First-principles data

| Crystal | Space group | Method | Result | measured |
|---|---|---|---|---|
| C18H18Cl2N2O2 | #2 | r2SCAN+D3(BJ) | a-axis length 4.159 Å; unit-cell parameter b 8.785 Å; lattice constant c 11.91 Å; calculated density 1.493 g/cc; mean NN distance 1.139 Å; shortest Cl nearest-neighbour distance 1.744 Å | a = 4.488, b = 8.785, c = 11.987 Å (295 K, on the paper's own axes) |
| CuHSe | Ama2 | B3PW91 | calculated energy band gap 1.87 eV | - |